Calculated properties

SrMg5As4 in P-3m1, trigonal, lattice fixed to that of SrMg5P4; B3PW91; calculated min. direct gap: 2.737 eV
B4P2AsSb in Amm2; DFT-HSE06; calculated min. direct gap: 1.419 eV
Al3BP3N in Pmm2, orthorhombic; BEEF-vdW; calculated min. direct gap: 0.625 eV
thortveitite (scandium disilicate) in C2/m, monoclinic, +2.4% biaxial strain parallel to (001); DFT-HSE06; calculated min. direct gap: 6.526 eV
SrBiS2Cl in C2/m, monoclinic; DFT-r2SCAN; calculated min. direct gap: 2.337 eV
Li2ThSnSe4 in P2/m; DFT-HSE06; calculated min. direct gap: 1.544 eV
Li2MgGeTe4 in I-4, tetragonal, +1% biaxial strain parallel to (001); r²SCANh; calculated min. direct gap: 2.181 eV
smithsonite (zinc carbonate), -3% biaxial strain in (11-20), no Poisson relaxation; PBE0; calculated min. direct gap: 7.636 eV
GaNbO4 in I-4; DFT-HSE06; calculated min. direct gap: 6.570 eV
Mg3Hg2ZnS6 in P3m1, trigonal; DFT-PBEsol; calculated min. direct gap: 0.601 eV
InGa2PAs2 in Imm2, orthorhombic; DFT-HSE06; calculated min. direct gap: 1.091 eV
Al2SSe2 in Cc, -2% biaxial strain in the (010) plane; DFT-PBEsol; calculated min. direct gap: 2.565 eV
MgZnO2 in Pmmn, orthorhombic, at a pressure of 8 GPa; PBEsol+D3(BJ); calculated min. direct gap: 3.200 eV; vs measured: MgZnO2 (alloy, P63mc): band gap 4.5 eV (film)
LuScIn2N4 in I4/mmm, tetragonal, at a pressure of 8 GPa; r²SCAN+D3(BJ)-ATM+SOC; calculated min. direct gap: 0.948 eV
CdAlAsSe in R3m, rhombohedral, -2% biaxial strain parallel to (0001); DFT-r2SCAN; calculated min. direct gap: 1.575 eV
K2TlInO4 in P2/m, monoclinic; GW (G0W0 from HSE06); calculated min. direct gap: 3.216 eV